DFT results

RuNi₃Si₈ (Pm-3m, no. 221) by WC => density of states within about 0.4 eV of the Fermi level 0.223 states/eV per atom
TiN (titanium nitride), (001) slab, 6.4 Å film by DFT (PBE) => surface energy 1.22 J/m2
Mg₂Li₃(001) (C2/m, no. 12), 8.9 Å film by PBEsol+D3(BJ) => work function 3.18 eV
ordered Ga₀.₆Al₀.₄Sb(11-20) (R3m, no. 160), 8.7 Å film by LAK => calculated band gap 0.92 eV; vs experimental value: Ga0.6Al0.4Sb (alloy, F-43m): band gap = 1.16 eV (300 K, cast ingot, p-type 8.6e17 to 2.8e18 cm-3, optical)
cubic Laves phase V₂Zr, Zr_V⁰ defect, 24-atom cell, Zr-rich by DFT (PBEsol) => formation energy 0.66 eV
ordered HfS₀.₇₅Te₀.₂₅Se, two-dimensional structure by DFT (PBE) => ionization energy 5.12 eV
TaSSe, Cl substituting for S in a sheet, 1 in 12 by PET-OMAD-S (machine-learned potential) => substitution energy -0.36 eV
AlIn₂PAs₂(010) (Cm, no. 8), 8.4 Å film by DFT (PBE) => ionization energy 5.20 eV
NiPdCo (P-3m1, no. 164) by DFT-LDA => density of states within about 0.4 eV of the Fermi level 1.327 states/eV per atom, spin polarisation near the Fermi level -60.72 %, largest spin moment on one atom 1.758 μB
CuSe₂ (copper diselenide) (Pnnm, no. 58), (100) slab, 12.4 Å film by DFT (PBEsol) => mean distance to the nearest neighbour 2.385 Å, distance between the film's outermost nuclei 11.81 Å, shortest distance between two atoms 2.352 Å
SnGeSi(010) (Cm, no. 8), 4.2 Å film, hydrogen-capped by DFT (PBEsol) => electron affinity 3.02 eV
SiO₂ (silica) (P2₁, no. 4), (100) slab, 4.4 Å film by DFT (PBEsol) => calculated band gap 5.55 eV; vs experimental value: bulk SiO2 (phase not stated): band gap = 9.2 eV
MoRu3Si4 (P-6m2) by PET-OMat-S (machine-learned potential) => formation energy -0.44 eV/atom
dhcp cobalt(10-10), 6.5 Å film by r2SCAN meta-GGA => work function 4.88 eV; vs experimental value: Co (phase not stated): work function = 5 eV (clean surface in vacuum)
ordered Ta₀.₅Nb₀.₅P (Cm, no. 8) by DFT (PBEsol) => formation energy -1.06 eV/atom
ordered Mg₀.₂Cd₀.₆Hg₀.₂Te(100) (Imm2, no. 44), 7.0 Å film by DFT-LDA => ionization energy 5.35 eV
cotunnite-type lead fluoride(010), 5.8 Å film by LAK (remark: doubtful: it includes the strain energy of another functional's geometry) => surface energy 0.46 J/m2
ordered Hf₀.₅ZrTi₀.₅N (Amm2, no. 38), V_Hf⁰ defect, 24-atom cell, from the pure elements by MACE-MPA-0 (machine-learned potential) => formation energy 2.96 eV
ordered InP₀.₄As₀.₆ (R3m, no. 160) by PET-MAD-S 1.6 (machine-learned potential) => elastic constant C44 22.70 GPa
ReMoS₂Te₂ (Cm, no. 8), two-dimensional structure, 1 layer by r2SCAN+rVV10 => density of states within about 0.2 eV of the Fermi level 0.483 states/eV per atom
thortveitite-type yttrium disilicate(110), 16.1 Å film by DFT (PBEsol) => ionization energy 6.39 eV
Sn2S2SeTe (P3m1), Br substituting for Te, under -2% of biaxial strain in the (0001) plane (on the ordered crystal's own axes), 1 in 4 by DFT-LDA => substitution energy -1.43 eV
NiCoB₂ (Amm2, no. 38) by DFT-LDA (remark: doubtful: the average over energy may be far from the value at the Fermi level itself, and can even change the other way) => density of states within about 0.4 eV of the Fermi level 0.474 states/eV per atom
anduoite (ruthenium diarsenide) by DFT (PBE) => lattice constant a 5.487 Å, lattice constant b 6.240 Å, lattice constant c 3.009 Å; vs experimental value: a = 5.41, b = 6.17 Å (on the paper's own axes)
NbSSe (R3m) by r2SCAN+rVV10 => density of states within about 0.2 eV of the Fermi level 0.854 states/eV per atom, mean Fermi velocity 2.388 10⁵ m/s
HfO2 (Pca21), (100) surface, 5.2 Å film by r2SCAN meta-GGA => electron affinity 3.12 eV; vs experimental value: HfO2 (phase not stated): electron affinity = 2.5 eV
TiZr₂Se₆ (C2/m, no. 12) by r2SCAN+D3(BJ) => calculated smallest direct gap 0.438 eV
IrCo2NiAl4 (Pmm2), neutral Co-on-Ni antisite, 32-atom cell, from the pure elements by DFT (PBEsol) => formation energy 0.07 eV
cuprite (cuprous oxide) by DFT (PBEsol) => lattice constant a 4.219 Å, density 6.327 g/cm³, mean distance to the nearest neighbour 1.827 Å, shortest distance between two atoms 1.827 Å; vs experimental value: a = 4.26 Å (cubic), density = 6.14 g/cm³ (298 K)
ordered Cs₀.₅K₀.₅HF₂(100) (I422, no. 97), 14.8 Å film by PBE+D3(BJ) (remark: doubtful: the cells may differ in a second way, such as a distortion that only some of them made, so their differences needn't come from the stated change) => electron affinity 1.06 eV
AlB2-type yttrium diboride (P6/mmm, no. 191), under -1% of biaxial strain in the (0001) plane by DFT (PBE) => density of states within about 0.4 eV of the Fermi level 0.352 states/eV per atom
Fe₂BaS₄ (I4/m, no. 87) by PET-OMat-S (machine-learned potential) => volume 21.8 Å³/atom